DFT results

| Formula | Space group | experimental value | Theory | Mean atomic volume [Å3/atom] |
|---|---|---|---|---|
| Al4P3Sb | R3m | - | PET-OMAD-S (machine-learned potential) | 22.3 |
| Fe2CoNi | Pmma | - | MACE-MPA-0 (machine-learned potential) | 11.5 |
| K2HfF6 (potassium hexafluorohafnate) | C2/c | - | SevenNet-l3i5 (machine-learned potential) | 15.0 |
| SnRuBa2O6 | Fm-3m | - | LDA | 13.0 |
| Al4AsP3 | P-43m | - | LAK | 21.4 |
| cristobalite-type BAsO4 | I-4 | volume = 11.26 Å³/atom (diffraction) | PET-OMat-S (machine-learned potential) | 12.0 |
| Al3Ni2Ru | P2/m | - | PBEsol | 12.3 |
| GaAl3Te4 | I-42m | - | AM05 | 26.7 |